First-principles data

Q: What does LAK give for triclinic Al2Si2S3O3 (P1, No. 1)?
A: The formation energy is -1.81 eV per atom.

Q: What does DFT-r2SCAN give for pseudocubic Si3P4 (P-43m, No. 215)?
A: The formation energy is -0.14 eV per atom.

Q: What does r2SCAN+D3(BJ) give for monoclinic Be2Br3I (Cm, No. 8)?
A: The formation energy is -1.20 eV per atom.

Q: What does MACE-MPA-0 (machine-learned potential) give for tetragonal HgNaSbTe4 (I-4, No. 82) (remark: doubtful: it relaxed to a cell whose proportions differ from the given one's by over 8%)?
A: The formation energy is -0.17 eV per atom.

Q: What does DFT-r2SCAN give for Ag2ZnSiSe2S2 (Pc)?
A: The formation energy is -0.54 eV per atom.

Task: estimate the DFT (LDA) result for triclinic Sn2HgMgAs3P (P1, No. 1) (remark: doubtful: it includes the strain energy of another functional's geometry).
Answer: formation energy -0.14 eV per atom

Task: estimate the WC result for rhombohedral AlV2C (R-3m, No. 166).
Answer: formation energy -0.50 eV per atom
In the lab, AlV2C (P63/mmc) shows a formation enthalpy of -0.4879 eV/atom (298 K, from measured equilibrium temperature).

Task: estimate the optB88-vdW result for monoclinic Cs6H4IBr (C2/m, No. 12).
Answer: formation energy -1.02 eV per atom

Q: What does DFT-HSE06 give for tetragonal W7Nb (P4/mmm, No. 123) (remark: doubtful: it includes the strain energy of another functional's geometry)?
A: The formation energy is -0.04 eV per atom.

Q: What does MS-PBEl give for trigonal WSnCaO6 (P312, No. 149)?
A: The formation energy is -2.13 eV per atom.

Q: What does GAM give for YCuSeTe (R-3m)?
A: The formation energy is -0.73 eV per atom.

Task: estimate the PET-OMat-S (machine-learned potential) result for trigonal TiNbHfN3 (P312, No. 149).
Answer: formation energy -1.29 eV per atom